AlZr₂Ti in P4/mmm, in the MgZr₂Ti lattice
functional: OFR2
density of states within about 0.2 eV of the Fermi energy: 1.164 states/eV per atom
mean Fermi velocity ⟨vF⟩: 2.563 10⁵ m/s

TlCuS in P4/nmm
functional: r²SCAN+rVV10
enthalpy of formation: -0.37 eV per atom
experiment: formation enthalpy = -88.31 kJ/mol, or -0.3051 eV/atom (298 K, EMF of cells with a Cu+ solid electrolyte)